Formula & Space group & Theory & Formation energy per atom [eV per atom] & experiment \\
\hline
tetragonal lanthanum diiodide & #139 & r²SCAN+rVV10 & -1.65 & - \\
monoclinic FeGaO$_2$Cl$_2$ & #4 & r²SCAN+U & -1.56 & - \\
tetragonal Ta$_2$Pt & #129 & r²SCAN & -0.47 & - \\
monoclinic B$_2$SeS & #8 & rev-vdW-DF2 & -0.30 & - \\
hexagonal BaYS$_2$ & #194 & r²SCAN & -2.31 & - \\
tetragonal CaLaPd$_6$ & #123 & BEEF-vdW & -0.69 & - \\
rhombohedral NaBa$_3$TaO$_6$ & #167 & r²SCAN & -2.99 & - \\
trigonal ZnNiF$_6$ & #149 & r²SCAN+rVV10 & -2.03 & - \\
tetragonal ZrGa$_2$Al & #139 & r²SCAN & -0.50 & - \\
orthorhombic PdGa & #62 & r²SCAN & -0.56 & PdGa (P213): formation enthalpy -143.2 kJ/mol, or -0.7421 eV/atom (powder, direct synthesis calorimetry) \\
tetragonal CaRhGe & #129 & r²SCAN & -0.82 & - \\
CaF2-type PtIn$_2$ & - & PBE & -0.47 & - \\
triclinic CaCeBi$_2$O$_6$ & #2 & r²SCAN & -2.37 & - \\
cristobalite-type boron arsenate & - & r²SCAN+rVV10 & -1.86 & - \\
orthorhombic TlPb$_2$O$_2$Br & #63 & HSE06+D3 & -0.92 & - \\
orthorhombic K$_7$LiSc$_8$Cl$_{16}$F$_{16}$ & #42 & HSE06 & -3.08 & - \\